DFT results

Task: estimate the PBE result for a freestanding sheet of TiSSe.
Answer: calculated band gap 0.00 eV

In the lab, GaP (F-43m) shows a band gap of 2.26 eV (approximate).
Q: What does GW (G0W0@PBE) give for zinc blende GaP?
A: The calculated band gap is 2.24 eV.

Task: estimate the PBE result for ordered Sn0.25Si0.25Ge0.5 (C2/m) (+1% biaxial strain in the (001) plane).
Answer: calculated band gap 0.00 eV

Q: What does PBE give for In4BP3As2 (R3m)?
A: The calculated band gap is 0.00 eV.

Q: What does GW (G0W0@PBE) give for Li2S (Fm-3m) (on the lattice of Li2Se)?
A: The calculated band gap is 5.13 eV.

Task: estimate the PBEsol result for CdBe3S2Se2 (P3m1) (at 8 GPa).
Answer: calculated band gap 0.90 eV

Task: estimate the mBJ result for Cu4NH (P-43m) (+2.4% biaxial strain in the (001) plane) (remark: doubtful: so small a gap may close between the k-points).
Answer: calculated band gap 0.02 eV

Task: estimate the PW91 result for PtPdNi2Si4 (Pm) (-1% biaxial strain in the (010) plane).
Answer: calculated band gap 0.00 eV

Task: estimate the LDA result for Sr6SnPbO2 (I4/mmm).
Answer: calculated band gap 0.00 eV

Q: What does r2SCAN+rVV10 give for HfZrSiPd (Pm)?
A: The calculated band gap is 0.00 eV.

Q: What does PBEsol+D3(BJ) give for Mg6ZnS7 (R-3m) (+2% uniaxial strain along [0001])?
A: The calculated band gap is 1.74 eV.

Task: estimate the PBE result for In2GaSe3 (Immm) (on the lattice of In2GaTe3).
Answer: calculated band gap 0.00 eV

Task: estimate the PBEsol result for LiLaCdAs2 (Pmmm) (on the lattice of LiLaCdP2).
Answer: calculated band gap 0.00 eV

Task: estimate the PBE+D3(BJ) result for GeSiN2 (P3m1).
Answer: calculated band gap 1.45 eV

Measurements on KYS2 (R-3m) find a band gap of 4.01 eV (doped, band edge in photoluminescence excitation).
Q: What does HSE06@PBE give for KYS2 (R-3m) (+3% uniaxial strain along [1-100])?
A: The calculated band gap is 3.43 eV.

Task: estimate the RPBE result for MnRuO3 (R3c) (+1% biaxial strain in the (0001) plane) (remark: doubtful).
Answer: calculated band gap 0.00 eV

Task: estimate the r2SCAN result for Ca3In (Fm-3m) (+1.5% biaxial strain in the (111) plane, other dimensions held).
Answer: calculated band gap 0.00 eV

In the lab, SiO2 (P42/mnm) shows an optical gap of 8.75 eV (single crystal, 290 K, optical absorption threshold).
Task: estimate the PBEsol result for stishovite (SiO2).
Answer: calculated band gap 5.17 eV

In experiments on unstrained Ba3Zr2S7 (P42/mnm), the band gap is 1.28 eV (single crystal, 295 K, photoluminescence peak).
Q: What does HSEsol give for Ruddlesden-Popper Ba3Zr2S7 (I4/mmm) (-0.8% biaxial strain in the (001) plane)?
A: The calculated band gap is 1.19 eV.

Task: estimate the HSE06@PBE result for GeBi3SbTe7 (P3m1).
Answer: calculated band gap 0.79 eV

When MgTiO3 (geikielite, R-3) is measured, the band gap is 3.7 eV.
Q: What does HSE06 give for MgTiO3 (P4mm)?
A: The calculated band gap is 4.68 eV.

When KI (Fm-3m) at ambient pressure is measured, the band gap is 6.3 eV.
Q: What does HSE06@PBE give for KI (Fm-3m) (at 4 GPa)?
A: The calculated band gap is 5.37 eV.

Q: What does PBE give for Al3BSb4 (P-43m) (-3% uniaxial strain along [001])?
A: The calculated band gap is 0.00 eV.

Task: estimate the PBE result for cubic perovskite BaMoO3 (Pm-3m) (at 6 GPa).
Answer: calculated band gap 0.00 eV